First-principles data

| Formula | Space group | System | expt. | Functional | Computed E_gap [eV] |
|---|---|---|---|---|---|
| Ag₈Ga₂Sb | C2/m, No. 12 | - | - | DFT (LDA) | 0.0 |
| NiBiTe | Pmn2₁, No. 31 | - | - | DFT-HSE06 | 0.0 |
| HfPtGe | Pnma, No. 62 | - | - | HISS+SOC | 0.0 |
| NiTi (100) | P2₁/m, No. 11 | slab thickness = 8.4 Å | bulk NiTi (martensite, P21/m): band gap 0 eV (metallic, no gap) | DFT-r2SCAN | 0.0 |
| Pt₅Al (110) | C2/m, No. 12 | slab thickness = 10.9 Å | - | DFT-HSE06 | 0.0 |
| AgInSe2 | R-3m | (11-20) surface, 7.9 Å film | bulk AgInSe2 (chalcopyrite, I-42d): band gap 1.24 eV | DFT-HSE06 | 3.2 |
| hexagonal YH₃O₃ (0001) | - | slab thickness = 7.0 Å | - | vdW-DF3-opt1 | 3.9 |
| Mg4Y3Cu2 | C2/m | (100) surface, 7.7 Å film | - | DFT-r2SCAN | 0.0 |
| Y2Pd6B | R-3m | - | - | HSE12s | 0.0 |
| half-Heusler VRuSb | F-43m | (110) surface, 8.4 Å film | - | HISS | 0.8 |
| CaNb₂O₆ | P-31m, No. 162 | - | - | DFT-HSE06 | 5.2 |
| ZrCoSi₃ (100) | Cmmm, No. 65 | slab thickness = 5.7 Å | - | DFT-r2SCAN | 0.0 |
| perovskite SrIrO₃ (100) | - | slab thickness = 8.4 Å | bulk SrIrO3 (Pnma): band gap 0 eV (a metal, no gap) | DFT (LDA) | 0.0 |
| SnSSe | Pccm | - | SnSSe (alloy, P-3m1): band gap 1.59 eV (nanostructure, diffuse reflectance) | r²SCAN50 | 5.1 |
| LaScPtNiZn₄ | Amm2, No. 38 | - | - | DFT-PBEsol | 0.0 |
| Cd₂Hg₂STe₃ | Cm, No. 8 | - | - | DFT-r2SCAN | 0.0 |
| V₅GaAl₂ | - | (100)-oriented slab, ~9 Å thick ({110} of the parent tetragonal lattice) | - | DFT-HSE06 | 0.0 |
| Sc₅AsTe₅ | C2/m, No. 12 | - | - | DFT-HSE06 | 0.0 |
| Cd4HgSeTe4 | Imm2 | - | - | DFT-HSE06 | 1.0 |
| LiC2HO2 | P-1 | (010) surface, 4.7 Å film | - | HSE06@PBE | 4.3 |
| Pt₂I₃Br₂Cl | P1, No. 1 | - | - | DFT-HSE06 | 1.0 |
| Hf₂TiRu | P4/mmm, No. 123 | - | - | DFT-r2SCAN | 0.0 |
| Ca₄Ga₂N (110) | I4₁/amd, No. 141 | slab thickness = 8.4 Å | - | DFT-r2SCAN | 0.0 |
| Ag₂AuVS₄ (100) | I-42m, No. 121 | slab thickness = 8.3 Å | - | HSEsol+SOC | 0.7 |